First-principles data

Q: What does DFT-PBE give for the (001) face of orthorhombic tantalum disilicide (TaSi2) (#70) (d_slab = 13.0 Å)?
A: The calculated bandgap energy is 0.00 eV.
Experiment gives bulk TaSi2 (P6422) a band gap of 0 eV (a metal, no gap).

Task: estimate the HSE06@PBE result for monoclinic In3GaSe3S (#6).
Answer: calculated bandgap energy 1.21 eV

Q: What does optB86b-vdW give for fluorite-type PtAl2 (Fm-3m)?
A: The calculated bandgap energy is 0.00 eV.
Measurements on it find a band gap of 0 eV (a metal, no gap).

Task: estimate the HSE06@PBE result for the (11-20) face of trigonal MgZnO2 (#156) (d_slab = 8.2 Å).
Answer: calculated bandgap energy 3.79 eV
In experiments on Mg0.5Zn0.5O (alloy), the band gap is 4.5 eV (film, metastable solid solution).